Relaxed structures from a DFT study of Co on Zr's site in PbZrO3 (Pbam)

They can include metastable forms and reference structures, such as a clean host or a free molecule. Learned potentials proposed many of the starting structures, and made any amorphous part.

A periodic cell (CoO48Pb16Zr15, atomic moments summing to 2.9 μB), relaxed in r2SCAN with forces of up to 0.15 eV/Å left:
80
Lattice="-5.9157 0 8.2202 5.9157 0 8.2202 0 11.8259 0" pbc="T T T"
O 0.367 3.202 1.834
O -0.227 9.055 1.808
Zr -1.425 7.365 2.051
O 0.071 6.034 2.209
O 0.087 0.162 2.364
O 1.58 4.216 4.035
Pb -1.727 4.447 3.976
Pb 1.666 7.219 3.98
Pb 1.159 1.515 4.144
O -1.304 1.891 4.095
O -1.636 7.753 4.115
O 1.286 9.997 4.106
Pb -1.13 10.261 4.203
O 0.02 0.029 5.779
O -2.953 5.894 5.81
O 2.894 5.962 5.878
O 2.951 0.03 6.043
O 0 5.93 6.032
O -2.927 11.796 6.023
Zr 1.423 4.469 6.139
Zr -1.534 1.476 6.153
Zr 4.401 1.477 6.181
Zr -1.449 7.349 6.197
Zr -4.371 10.339 6.188
Zr 1.545 10.357 6.156
O 0.21 2.801 6.349
O 3.159 3.115 6.285
O -3.167 8.705 6.317
O -0.232 9.043 6.356
O -2.804 3.042 6.463
O 2.83 8.809 6.491
O -1.155 1.131 8.214
Pb 1.214 1.548 8.176
Pb 4.202 4.367 8.219
O 1.78 4.665 8.213
O 4.163 7.033 8.213
O -1.824 7.055 8.23
Pb 1.799 7.418 8.184
Pb 4.695 10.216 8.165
Pb -1.226 10.312 8.193
O -4.712 10.678 8.216
O 1.129 10.704 8.214
O 4.754 1.371 8.265
Pb -4.668 1.644 8.286
Pb -1.812 4.365 8.313
O -4.168 4.74 8.279
Pb -4.262 7.264 8.326
O 2.789 8.773 9.969
O -0.181 8.951 10.014
O 0.252 2.756 10.074
O -2.718 3.073 10.124
O 3.251 3.153 10.125
O -3.203 8.657 10.103
Zr -1.512 1.414 10.279
Zr 4.324 1.389 10.305
Zr 1.414 4.449 10.277
Co -4.426 4.488 10.277
Zr -1.415 7.394 10.263
Zr 1.511 10.329 10.273
Zr -4.389 10.35 10.269
O 2.913 0.025 10.404
O -0.096 5.822 10.358
O -2.91 11.764 10.414
O -3.133 5.787 10.499
O 2.934 5.936 10.616
O -0.025 11.773 10.68
Pb -1.893 4.293 12.216
O -1.299 1.833 12.339
O 1.628 4.078 12.332
O -1.656 7.611 12.293
O 1.326 9.971 12.323
Pb 1.141 1.502 12.352
Pb 1.811 7.39 12.421
Pb -1.14 10.362 12.396
O -0.028 11.798 14.021
O 0.031 5.916 14.293
Zr -1.447 7.324 14.337
Zr 1.454 4.442 14.375
O 0.241 2.783 14.597
O -0.211 8.992 14.595

A periodic cell (CoO48Pb16Zr15, atomic moments summing to 4.8 μB), relaxed in r2SCAN with forces of up to 0.16 eV/Å left:
80
Lattice="-5.9157 0 8.2202 5.9157 0 8.2202 0 11.8259 0" pbc="T T T"
O 0.232 3.011 1.831
O -0.174 8.983 1.786
Zr -1.467 7.402 2.049
Co 1.277 4.502 2.062
O 0.054 5.88 2.178
O 0.049 0.094 2.403
O 1.561 4.194 3.997
Pb -1.799 4.439 4.049
Pb 1.778 7.252 4.015
Pb 1.132 1.537 4.106
O -1.328 1.877 4.103
O -1.623 7.726 4.104
O 1.318 9.986 4.11
Pb -1.119 10.318 4.215
O 0.042 0.046 5.769
O -2.93 5.875 5.833
O 2.925 5.942 5.795
O 0.04 5.957 6.019
O -2.887 11.762 6.005
O 2.991 11.815 6.04
Zr 1.428 4.46 6.144
Zr -1.536 1.478 6.167
Zr 4.398 1.481 6.16
Zr -1.422 7.354 6.179
Zr -4.371 10.355 6.183
Zr 1.556 10.363 6.155
O 0.187 2.829 6.346
O 3.12 3.084 6.334
O -3.2 8.67 6.336
O -0.241 9.06 6.349
O -2.824 3.037 6.479
O 2.801 8.767 6.472
O -1.155 1.134 8.214
O 4.741 1.25 8.244
Pb 1.211 1.537 8.18
Pb 4.183 4.356 8.209
O 1.776 4.729 8.203
O 4.149 7.006 8.215
O -1.769 7.104 8.219
Pb 1.763 7.418 8.183
Pb -1.215 10.282 8.227
Pb 4.715 10.266 8.185
O -4.718 10.688 8.216
O 1.156 10.693 8.213
Pb -4.691 1.628 8.287
O -4.199 4.732 8.319
Pb -4.177 7.332 8.306
Pb -1.861 4.376 8.356
O 2.82 8.752 9.977
O -0.164 8.98 10.024
O 0.224 2.788 10.061
O -2.745 3.059 10.118
O 3.193 3.124 10.08
O -3.148 8.724 10.053
Zr -1.519 1.417 10.279
Zr 4.345 1.421 10.285
Zr 1.422 4.448 10.277
Zr -1.41 7.38 10.277
Zr 1.529 10.332 10.275
Zr -4.383 10.354 10.28
O 2.924 0.028 10.409
O -0.044 5.861 10.393
O -2.925 11.784 10.416
O -3.019 5.909 10.542
O 2.964 5.911 10.625
O 0.013 11.795 10.664
Pb -1.93 4.356 12.111
Pb 1.147 1.455 12.31
O -1.294 1.817 12.33
O 1.641 4.08 12.346
O -1.631 7.714 12.316
O 1.345 9.966 12.325
Pb -1.141 10.35 12.379
Pb 1.791 7.379 12.462
O 0.016 11.822 14.011
O 0.069 5.963 14.281
Zr 1.43 4.435 14.393
Zr -1.434 7.342 14.359
O 0.186 2.829 14.648
O -0.222 9.018 14.596

A periodic cell (CoO48Pb16Zr15, charge +2, atomic moments summing to 2.8 μB), relaxed in r2SCAN with forces of up to 0.24 eV/Å left:
80
Lattice="-5.9157 0 8.2202 5.9157 0 8.2202 0 11.8259 0" pbc="T T T"
O -0.159 8.971 1.749
O 0.357 3.186 1.758
Zr -1.364 7.313 2.045
O 0.146 5.856 2.181
O 0.049 0.142 2.379
O 1.554 4.168 3.909
Pb -1.701 4.415 3.981
Pb 1.726 7.246 4.033
Pb 1.113 1.514 4.138
O -1.325 1.907 4.095
O -1.603 7.691 4.101
O 1.296 9.994 4.102
Pb -1.135 10.261 4.24
O 2.904 5.932 5.744
O 0.016 0.045 5.779
O -2.951 5.885 5.863
O 2.952 0.024 6.032
O 0.042 5.937 6.002
O -2.937 11.797 5.992
Zr -1.561 1.484 6.163
Zr 4.385 1.475 6.179
O 3.171 3.146 6.238
Zr 1.437 4.454 6.194
Zr -1.416 7.336 6.186
Zr -4.387 10.348 6.176
Zr 1.552 10.352 6.164
O 0.199 2.819 6.324
O -0.256 9.062 6.339
O -3.181 8.692 6.352
O -2.822 3.061 6.525
O 2.817 8.776 6.488
O -1.198 1.17 8.218
Pb 1.167 1.516 8.191
Pb 4.27 4.348 8.249
O 1.784 4.681 8.198
O -1.794 7.029 8.228
O 4.163 6.987 8.215
Pb 1.802 7.429 8.245
Pb 4.681 10.209 8.198
Pb -1.231 10.3 8.213
O -4.733 10.741 8.209
O 1.138 10.695 8.214
O 4.72 1.358 8.266
Pb -4.712 1.588 8.297
Pb -1.774 4.395 8.311
Pb -4.176 7.33 8.281
O -4.161 4.81 8.407
O 0.166 2.824 10.038
O -3.162 8.707 10.017
O 2.844 8.761 10.003
O -0.16 8.946 10
O -2.871 3.177 10.125
O 3.235 3.154 10.126
Zr -1.537 1.442 10.292
Zr 4.28 1.373 10.305
Zr 1.422 4.434 10.279
Co -4.382 4.471 10.274
Zr -1.4 7.384 10.278
Zr 1.51 10.306 10.275
Zr -4.392 10.359 10.276
O -2.967 0.004 10.428
O 2.861 0.034 10.416
O -0.037 5.863 10.37
O -3.078 5.817 10.579
O 2.973 5.917 10.6
O -0.072 11.805 10.641
O -1.308 1.865 12.33
O 1.62 4.09 12.348
Pb -1.877 4.347 12.275
O -1.648 7.674 12.3
O 1.299 9.974 12.32
Pb 1.133 1.452 12.358
Pb 1.847 7.373 12.389
Pb -1.178 10.364 12.378
O -0.039 11.807 13.992
O 0.01 5.886 14.305
Zr -1.437 7.332 14.348
Zr 1.455 4.428 14.354
O 0.246 2.775 14.635
O -0.206 8.984 14.63

A periodic cell (CoO48Pb16Zr15, charge +2, atomic moments summing to 4.6 μB), relaxed in r2SCAN with forces of up to 0.15 eV/Å left:
80
Lattice="-5.9157 0 8.2202 5.9157 0 8.2202 0 11.8259 0" pbc="T T T"
O 0.361 3.205 1.823
O -0.168 8.998 1.786
Zr -1.463 7.418 2.04
Co 1.377 4.598 2.104
O 0.083 0.167 2.348
O -0.052 5.879 2.279
O 1.551 4.154 3.949
Pb -1.634 4.465 3.855
Pb 1.164 1.489 4.107
O -1.311 1.894 4.109
O -1.682 7.745 4.114
O 1.308 10.011 4.099
Pb 1.711 7.287 4.157
Pb -1.149 10.272 4.267
O 0.065 0.073 5.781
O -2.941 5.86 5.826
O 2.917 5.928 5.811
O 0.067 5.988 5.969
O -2.853 11.758 6.048
O 3.019 11.799 6.025
Zr -1.51 1.502 6.165
Zr 4.42 1.487 6.161
O 3.13 3.099 6.249
Zr 1.429 4.447 6.159
Zr -1.451 7.325 6.165
Zr -4.356 10.366 6.177
Zr 1.563 10.37 6.168
O -0.281 9.069 6.314
O 0.159 2.856 6.381
O -3.197 8.659 6.424
O 2.761 8.728 6.412
O -2.812 3.076 6.642
Pb 1.249 1.519 8.147
O -1.113 1.091 8.21
Pb 4.238 4.345 8.2
O 1.764 4.674 8.19
O -1.826 6.881 8.222
O 4.148 7.011 8.216
Pb 1.765 7.419 8.194
Pb -1.236 10.327 8.187
Pb 4.723 10.256 8.175
O -4.719 10.693 8.212
O 1.151 10.679 8.213
O 4.718 1.35 8.262
Pb -4.688 1.619 8.292
Pb -4.257 7.395 8.261
Pb -1.944 4.46 8.359
O -4.201 4.809 8.413
O -2.591 3.147 10.042
O -3.114 8.721 9.978
O 2.831 8.774 9.954
O -0.121 8.871 10.003
O 0.337 2.679 10.08
O 3.28 3.197 10.147
Zr -1.465 1.383 10.256
Zr 4.312 1.393 10.303
Zr 1.404 4.441 10.258
O -0.207 5.712 10.304
Zr -1.433 7.403 10.284
Zr 1.518 10.308 10.279
Zr -4.376 10.358 10.272
O 2.878 0.052 10.407
O -2.939 11.823 10.415
O -3.218 5.843 10.581
O 2.879 5.953 10.621
O -0.023 11.734 10.695
Pb -1.863 4.325 12.203
Pb 1.173 1.493 12.252
O -1.273 1.847 12.316
O 1.541 4.081 12.339
O -1.648 7.617 12.297
O 1.376 9.947 12.334
Pb 1.784 7.389 12.434
Pb -1.159 10.355 12.444
O 0.003 11.803 14.022
Zr 1.437 4.434 14.326
O 0.049 5.927 14.32
Zr -1.435 7.328 14.367
O -0.224 9.004 14.6
O 0.215 2.816 14.656

A periodic cell (CoO48Pb16Zr15, charge +5), relaxed in r2SCAN with forces of up to 0.16 eV/Å left:
80
Lattice="-5.9157 0 8.2202 5.9157 0 8.2202 0 11.8259 0" pbc="T T T"
O 0.128 3.094 1.541
O -0.154 9.065 1.764
Zr -1.25 7.243 2.069
O 0.233 5.863 2.242
O 0.364 0.431 2.5
O 1.586 3.588 3.858
Pb 1.691 7.265 3.927
O -1.28 1.955 4.128
O -1.566 7.687 4.112
O 1.276 9.981 4.08
Pb -1.69 4.38 4.193
Pb -1.217 10.164 4.178
Pb 1.039 1.489 4.378
O 2.771 5.892 5.608
O -0.058 0.024 5.689
O 2.682 0.336 5.697
O -3.101 0.152 5.987
O -0.147 5.798 6.016
O -3.181 6.09 5.955
Zr 1.518 10.308 6.142
Zr -4.418 10.355 6.139
Zr -1.618 1.479 6.211
Zr 4.378 1.453 6.2
O 3.294 3.278 6.242
Zr -4.457 4.422 6.216
Zr -1.471 7.366 6.218
O 0.363 2.675 6.252
O -2.662 3.234 6.329
Zr 1.371 4.481 6.319
O -0.165 9.029 6.337
O 2.919 8.843 6.376
O -3.016 8.946 6.463
O -1.199 1.162 8.218
O 1.694 4.693 8.235
O 4.262 7.041 8.184
Pb -4.208 7.318 8.228
Pb -1.229 10.291 8.202
O 1.228 10.748 8.187
O 4.641 1.192 8.251
Pb 1.21 1.498 8.281
O -4.206 4.788 8.327
O -1.79 7.009 8.274
Pb 4.59 10.114 8.257
O -4.715 11.121 8.267
Pb -1.821 4.436 8.404
Pb 4.4 4.399 8.373
Pb 1.851 7.351 8.434
Pb -4.855 1.524 8.519
O -3.218 2.743 9.744
O 0.068 2.915 9.99
O 2.868 8.8 10.017
O -0.147 9.02 10.044
O 3.139 3.098 10.114
O -3.175 8.645 10.078
Co -4.355 4.165 10.237
Zr -1.489 1.458 10.293
Zr 4.317 1.498 10.344
Zr 1.416 4.404 10.345
Zr -1.322 7.411 10.284
Zr -4.31 10.349 10.333
Zr 1.577 10.374 10.284
O 0.121 6.001 10.419
O 2.992 5.98 10.485
O -2.748 11.671 10.538
O 3.037 11.814 10.452
O 0.026 0.089 10.667
O -2.806 5.31 10.772
Pb 1.839 7.351 12.225
Pb -1.218 10.36 12.212
O -1.299 2.255 12.324
O -1.648 7.634 12.285
O 1.392 10.052 12.335
O 1.657 4.115 12.38
Pb 1.26 1.443 12.465
Pb -1.945 4.396 12.62
O -0.205 11.809 13.878
O -0.386 5.472 13.99
Zr -1.457 7.399 14.317
O -0.069 8.874 14.685
O 0.427 2.58 14.814

A periodic cell (CoO48Pb16Zr15, charge +5, atomic moments summing to 1.9 μB), relaxed in r2SCAN with forces of up to 0.14 eV/Å left:
80
Lattice="-5.9157 0 8.2202 5.9157 0 8.2202 0 11.8259 0" pbc="T T T"
O 0.221 3.224 1.668
O -0.212 9.047 1.862
Zr -1.262 7.221 2.067
O 0.276 5.862 2.258
O 0.368 0.452 2.544
Pb 1.692 7.29 3.907
O 1.616 3.616 3.962
O -1.277 1.951 4.136
Pb -1.699 4.358 4.149
O -1.579 7.639 4.119
O 1.272 9.992 4.086
Pb -1.196 10.126 4.14
Pb 1.052 1.466 4.412
O 2.754 5.875 5.586
O -0.089 0.004 5.722
O 2.653 0.381 5.66
O -3.212 6.09 6.01
O -3.146 0.151 6.059
O -0.159 5.777 6.062
Zr 1.507 10.302 6.131
Zr -1.632 1.466 6.205
Zr 4.423 1.491 6.23
Zr -1.471 7.361 6.217
Zr -4.421 10.32 6.167
O 0.349 2.667 6.265
O 3.296 3.297 6.296
Zr 1.352 4.474 6.297
O -0.15 9.004 6.349
O -2.721 3.205 6.366
O 2.891 8.815 6.39
O -3.011 8.91 6.425
O -1.209 1.201 8.214
O 1.787 4.694 8.226
O 4.248 6.963 8.181
Pb -4.192 7.357 8.198
Pb 4.685 10.117 8.249
Pb -1.216 10.308 8.198
O 1.221 10.742 8.193
O 4.666 1.232 8.257
Pb 1.211 1.485 8.28
Pb 4.292 4.382 8.331
O -1.796 7.025 8.276
O -4.783 10.761 8.262
Pb -4.641 1.498 8.367
Pb -1.811 4.436 8.356
O -4.173 4.82 8.399
Pb 1.835 7.386 8.397
O -3.071 2.934 9.883
O 0.115 2.902 9.985
O 2.838 8.752 10.043
O -0.156 9.026 10.031
O 3.183 3.083 10.127
O -3.178 8.639 10.096
Co -4.361 4.254 10.237
Zr 4.355 1.449 10.322
Zr -1.51 1.506 10.278
Zr 1.433 4.414 10.325
Zr -1.326 7.41 10.281
Zr -4.302 10.344 10.3
Zr 1.579 10.361 10.287
O 0.118 5.987 10.393
O -2.769 11.703 10.448
O 3.015 5.937 10.505
O 3.059 11.793 10.455
O 0.023 0.104 10.68
O -2.854 5.419 10.834
Pb 1.84 7.366 12.229
Pb -1.204 10.38 12.204
O -1.34 2.281 12.305
O -1.654 7.663 12.279
O 1.351 10.033 12.324
O 1.689 4.127 12.368
Pb 1.237 1.442 12.451
Pb -1.973 4.382 12.614
O -0.411 5.488 13.927
O -0.201 11.803 13.913
Zr -1.48 7.389 14.298
Zr 1.412 4.417 14.376
O 0.293 2.687 14.636
O -0.087 8.826 14.634

A periodic cell (CoO48Pb16Zr15, charge +5, atomic moments summing to 3.6 μB), relaxed in r2SCAN with forces of up to 0.16 eV/Å left:
80
Lattice="-5.9157 0 8.2202 5.9157 0 8.2202 0 11.8259 0" pbc="T T T"
O 0.248 3.377 1.741
O -0.238 9.038 1.726
O 0.125 0.071 2.554
O 0.379 6.101 2.604
Pb 1.899 7.319 3.761
O 1.567 3.975 3.909
Pb -1.384 4.576 3.989
O -1.287 1.93 4.092
O -1.724 7.663 4.113
O 1.425 9.478 4.107
Pb 1.121 1.518 4.211
Pb -1.294 10.359 4.231
O 2.649 6.147 5.527
O 0.066 0.005 5.623
O 2.905 0.047 5.916
O -0.093 5.828 5.942
O -2.83 11.711 5.938
O -2.994 5.87 5.983
Zr -1.576 1.517 6.155
Zr 4.369 1.478 6.201
O 3.21 3.227 6.217
Zr 1.436 4.449 6.193
Zr -1.402 7.347 6.162
Zr 1.535 10.303 6.179
Zr -4.417 10.411 6.182
O 0.194 2.807 6.333
O -3.25 8.633 6.412
O -0.258 9.055 6.364
O -2.913 2.99 6.593
O 2.893 8.85 6.584
Pb 4.64 10.256 8.143
O -1.221 1.108 8.203
O 1.775 4.758 8.151
O 4.162 6.954 8.194
O -1.757 7.056 8.237
Pb -4.093 7.32 8.192
Pb 1.731 7.415 8.2
Pb -1.257 10.335 8.199
O -4.643 10.726 8.241
O 1.161 10.671 8.194
O 4.729 1.235 8.28
Pb 1.173 1.541 8.274
Pb -4.709 1.781 8.295
Pb -1.771 4.392 8.253
Pb 4.272 4.416 8.341
O -4.197 4.977 8.485
O 0.078 2.888 9.98
O 3.031 2.929 10.016
O -2.994 3.105 9.978
O -3.319 8.475 10.037
O 2.76 8.666 10.024
O -0.214 9.024 10.05
Zr -1.289 7.357 10.243
Zr -4.448 10.368 10.239
Zr -1.554 1.445 10.278
Zr 4.277 1.38 10.314
Zr 1.484 4.413 10.282
Co -4.304 4.464 10.336
Zr 4.439 7.446 10.261
Zr 1.49 10.327 10.279
O 0.143 5.981 10.356
O 3.242 5.674 10.484
O -2.884 11.698 10.541
O 2.992 11.728 10.459
O 0.008 0.044 10.613
O -2.935 5.712 10.707
Pb 1.133 1.491 12.335
O -1.285 1.864 12.326
O 1.469 4.098 12.33
O -1.735 7.763 12.256
O 1.388 9.958 12.331
Pb -1.267 10.414 12.31
Pb -1.7 4.342 12.412
Pb 1.763 7.514 12.474
O -0.027 11.809 14.037
O -0.162 5.807 14.23
Zr 1.423 4.465 14.287
Zr -1.462 7.411 14.367
O -0.17 8.943 14.606
O 0.202 2.805 14.7

A periodic cell (CoO48Pb16Zr15, charge +4, atomic moments summing to 2.8 μB), relaxed in r2SCAN with forces of up to 0.41 eV/Å left:
80
Lattice="-5.9157 0 8.2202 5.9157 0 8.2202 0 11.8259 0" pbc="T T T"
O -0.155 8.973 1.797
O 0.386 3.191 1.924
O 0.019 4.537 2.086
O -0.01 0.084 2.419
O 1.849 4.135 3.936
Pb 1.192 1.45 4.129
O -1.34 1.919 4.077
Pb -1.866 4.369 4.054
O -1.556 7.693 4.107
O 1.297 9.99 4.113
Pb 1.81 7.473 4.245
Pb -1.116 10.321 4.169
O 0.01 0.03 5.743
O -2.911 5.867 5.855
O 2.962 5.95 5.903
O 2.967 0.001 6.008
O -2.958 0.005 6.106
Zr -1.52 1.485 6.139
Zr 1.464 4.438 6.069
O 0.115 6.012 6.069
Zr -4.372 10.334 6.141
Zr 4.383 1.473 6.193
Zr -1.42 7.37 6.157
Zr 1.519 10.39 6.216
O 0.196 2.855 6.284
O 3.166 3.139 6.281
Zr -4.448 4.404 6.251
O 2.719 8.709 6.349
O -2.788 3.075 6.397
O -3.216 8.649 6.378
O -0.237 9.053 6.417
Pb 1.65 7.329 8.036
Pb -4.639 1.381 8.064
Pb -1.615 4.421 8.141
O -1.169 1.252 8.217
Pb 1.21 1.576 8.211
Pb 4.128 4.405 8.201
O 1.732 4.689 8.175
O -1.783 6.992 8.238
O 4.228 7.038 8.245
Pb -1.269 10.317 8.203
Pb 4.726 10.293 8.187
O -4.753 10.728 8.213
O 1.119 10.781 8.222
O 4.76 1.318 8.264
Pb -4.127 7.339 8.336
O -4.049 4.666 8.384
O -3.098 8.779 10.005
O -0.146 8.948 9.955
O 2.778 8.852 9.976
O 0.261 2.775 10.121
O 3.241 3.171 10.108
O -2.593 3.362 10.14
Zr -1.508 1.429 10.281
Zr 4.272 1.383 10.288
Co -4.036 4.436 10.284
Zr 1.424 4.465 10.269
Zr -1.376 7.436 10.275
Zr 4.231 7.599 10.259
Zr -4.386 10.363 10.277
Zr 1.425 10.387 10.292
O -3.064 0.129 10.393
O 2.823 0.076 10.418
O -0.08 5.848 10.379
O -3.355 6.018 10.478
O 3.017 5.901 10.594
O -0.121 11.795 10.65
Pb 1.149 1.556 12.329
O -1.326 1.881 12.34
O -1.67 7.668 12.311
O 1.273 9.994 12.331
O 1.634 4.142 12.366
Pb -1.676 4.287 12.397
Pb -1.217 10.346 12.501
Pb 1.699 7.296 12.565
O 0.002 0.032 14.096
O 0.138 6 14.276
Zr -1.402 7.339 14.417
O 0.198 2.832 14.564
O -0.26 9.069 14.566

A periodic cell (CoO48Pb16Zr15, charge +4, atomic moments summing to 4.7 μB), relaxed in r2SCAN with forces of up to 0.18 eV/Å left:
80
Lattice="-5.9157 0 8.2202 5.9157 0 8.2202 0 11.8259 0" pbc="T T T"
O -0.177 9.011 1.806
O 0.403 3.253 1.904
O -0.028 4.571 2.152
O -0.004 0.105 2.437
Pb -1.943 4.33 3.998
Pb 1.226 1.485 4.124
O -1.304 2.017 4.077
O 1.815 4.09 4.093
O -1.508 7.72 4.098
O 1.298 9.991 4.114
Pb 1.817 7.492 4.247
Pb -1.12 10.32 4.162
O 0.008 0.047 5.736
O -2.832 5.799 5.716
O 2.973 5.954 5.939
O 2.97 11.825 6.021
O -2.951 0.003 6.092
Zr 1.442 4.436 6.097
O 0.107 6.011 6.133
Zr -1.416 7.377 6.137
Zr -4.366 10.335 6.132
Zr -1.509 1.492 6.167
Zr 4.378 1.472 6.194
Zr -4.47 4.41 6.234
Zr 1.514 10.398 6.206
O -3.242 8.603 6.326
O 2.72 8.715 6.324
O 0.172 2.861 6.399
O -2.8 3.059 6.397
O 3.173 3.127 6.351
O -0.236 9.053 6.407
Pb -4.631 1.365 8.031
Pb 1.654 7.315 8.016
Pb -1.693 4.462 8.111
O -1.181 1.185 8.22
Pb 1.217 1.572 8.214
Pb 4.143 4.404 8.235
O 1.781 4.725 8.221
O -4.049 4.791 8.244
O -1.821 6.992 8.22
O 4.245 7.064 8.247
Pb -1.268 10.325 8.21
Pb 4.729 10.297 8.168
O -4.741 10.71 8.209
O 1.117 10.763 8.222
O 4.769 1.316 8.27
Pb -4.183 7.361 8.298
O -3.114 8.769 10.044
O 2.755 8.813 10.009
O -0.163 8.962 9.965
O 0.245 2.775 10.096
O 3.236 3.149 10.122
O -2.636 3.295 10.091
Zr 1.38 4.457 10.249
Zr -1.508 1.415 10.278
Zr 4.288 1.368 10.276
Co -4.023 4.423 10.294
Zr -1.396 7.438 10.266
Zr 4.252 7.603 10.261
Zr -4.385 10.361 10.282
Zr 1.428 10.38 10.289
O -3.049 0.106 10.391
O 2.85 0.053 10.435
O -0.06 5.877 10.361
O -3.232 5.937 10.529
O 3.088 5.852 10.64
O -0.1 11.799 10.657
Pb 1.141 1.549 12.333
O -1.361 1.872 12.337
O 1.655 4.096 12.325
O -1.66 7.675 12.309
O 1.267 9.989 12.331
Pb -1.745 4.303 12.457
Pb 1.692 7.322 12.533
Pb -1.216 10.341 12.495
O 0.018 0.038 14.114
O 0.168 6.039 14.217
Zr -1.402 7.343 14.411
O 0.19 2.838 14.532
O -0.259 9.076 14.564

A periodic cell (CoO48Pb16Zr15, charge +7, atomic moments summing to 1.9 μB), relaxed in r2SCAN with forces of up to 0.11 eV/Å left:
80
Lattice="-5.9157 0 8.2202 5.9157 0 8.2202 0 11.8259 0" pbc="T T T"
O 0.017 3.506 1.523
O -0.15 9.038 1.843
O 0.391 6.055 2.102
Zr -1.41 7.437 2.092
O 0.415 0.608 2.494
O 1.243 3.971 3.816
Pb 1.753 7.365 3.955
O -1.381 1.894 4.121
O -1.573 7.586 4.118
O 1.368 10 4.127
Pb -1.718 4.528 4.167
Pb 0.891 1.763 4.346
Pb -1.151 10.268 4.343
O 3.157 5.477 5.499
O 2.622 2.596 5.601
O 0.245 0.228 5.749
O -2.862 5.735 5.981
O -2.779 11.627 6.009
O 0.148 6.046 6.129
O 3.201 11.645 6.121
Zr -1.722 1.531 6.213
Zr 4.426 1.451 6.231
Zr 1.376 4.477 6.209
Zr -1.436 7.356 6.223
Zr 1.637 10.31 6.18
Zr -4.405 10.392 6.216
O -0.031 2.978 6.27
O -3.29 8.613 6.34
O -0.303 9.129 6.306
O -3.183 2.881 6.487
O 2.747 8.576 6.456
Pb 1.191 1.46 8.106
O 2.038 4.593 8.101
O -1.21 1.154 8.193
O 4.266 6.684 8.151
Pb 4.638 10.3 8.211
O 1.162 10.69 8.214
O 4.782 1.135 8.261
Pb -1.819 4.5 8.298
O -1.829 7.039 8.258
Pb -4.249 7.321 8.288
Pb 1.709 7.363 8.29
Pb -1.235 10.307 8.253
O -4.739 10.779 8.26
O -4.139 4.923 8.389
Pb -4.615 1.509 8.583
Pb 4.304 4.495 8.565
O 0.221 2.818 9.934
O 3.178 3.016 9.922
O 2.882 8.684 9.94
O -0.113 8.931 10.026
O -3.185 8.612 10.128
Zr -1.439 1.407 10.237
O -3.018 3.003 10.197
Co -4.497 4.555 10.181
O 0.068 5.873 10.192
Zr 4.312 1.401 10.279
Zr 1.428 4.392 10.31
Zr -1.326 7.356 10.284
Zr -4.3 10.322 10.321
Zr 1.553 10.289 10.286
O 3.257 5.658 10.423
O -2.78 11.714 10.365
O 3.017 11.751 10.414
O 0.059 0.044 10.662
O -2.924 5.585 10.704
Pb 1.299 1.422 12.215
Pb -2.328 4.01 12.163
O -1.122 2.188 12.316
O -1.595 7.678 12.301
O 1.339 9.99 12.345
O 1.531 4.152 12.364
Pb -1.171 10.297 12.385
Pb 1.702 7.448 12.586
O 0.104 0.25 13.955
O 0.323 6.265 14.277
Zr -1.407 7.346 14.312
Zr 1.307 4.463 14.388
O -0.299 9.091 14.558
O -0.565 3.499 15.018

A periodic cell (CoO48Pb16Zr15, charge +7, atomic moments summing to 3.8 μB), relaxed in r2SCAN with forces of up to 0.11 eV/Å left:
80
Lattice="-5.9157 0 8.2202 5.9157 0 8.2202 0 11.8259 0" pbc="T T T"
O -0.05 3.587 1.575
O -0.203 9.125 1.874
Co 1.267 4.699 1.963
Zr -1.445 7.493 2.096
O 0.295 6.226 2.167
O 0.444 0.623 2.491
O 1.252 3.938 3.804
Pb 1.751 7.441 3.979
O -1.377 1.886 4.119
O -1.641 7.621 4.113
O 1.39 9.981 4.135
Pb -1.75 4.533 4.158
Pb 0.9 1.749 4.349
Pb -1.167 10.28 4.349
O 3.176 5.423 5.477
O 2.63 2.572 5.572
O 0.251 0.208 5.736
O -2.877 5.739 5.984
O -2.764 11.629 6.021
O 0.143 6.05 6.064
O 3.208 11.648 6.124
Zr 4.445 1.442 6.226
Zr -1.709 1.536 6.221
Zr 1.358 4.481 6.16
Zr -1.45 7.353 6.223
Zr 1.637 10.319 6.189
Zr -4.391 10.394 6.207
O -0.022 2.964 6.267
O -3.263 8.629 6.321
O -0.289 9.116 6.302
O 2.728 8.557 6.446
O -3.182 2.868 6.504
Pb 1.235 1.481 8.084
O 1.987 4.59 8.075
O 4.258 6.681 8.139
O -1.162 1.119 8.189
Pb -4.275 7.394 8.243
Pb -1.242 10.297 8.232
Pb 4.646 10.318 8.213
O 1.156 10.691 8.213
O 4.835 1.13 8.272
O -1.82 7.057 8.254
Pb 1.684 7.381 8.263
O -4.71 10.782 8.263
Pb -1.861 4.483 8.382
O -4.192 4.918 8.39
Pb 4.215 4.503 8.515
Pb -4.581 1.488 8.589
O 3.179 3.011 9.877
O 2.843 8.693 9.88
O 0.317 2.741 9.954
O -0.11 8.91 10.035
O -3.196 8.62 10.139
Zr -1.366 1.352 10.234
O -2.748 2.898 10.249
O -0.04 5.792 10.225
Zr 4.323 1.406 10.277
Zr 1.408 4.393 10.318
Zr -1.354 7.368 10.277
Zr -4.294 10.331 10.325
Zr 1.556 10.301 10.284
O 3.232 5.659 10.393
O -2.733 11.668 10.377
O 3.056 11.735 10.386
O -3.022 5.568 10.685
O 0.12 11.816 10.746
Pb -2.325 3.965 12.132
Pb 1.326 1.44 12.241
O -1.641 7.676 12.299
O 1.382 9.952 12.35
O -1.036 2.171 12.381
O 1.568 4.139 12.362
Pb -1.163 10.307 12.38
Pb 1.696 7.478 12.567
O 0.117 0.219 13.978
O 0.299 6.235 14.231
Zr -1.398 7.34 14.302
Zr 1.319 4.479 14.399
O -0.275 9.057 14.568
O -0.582 3.511 15.071
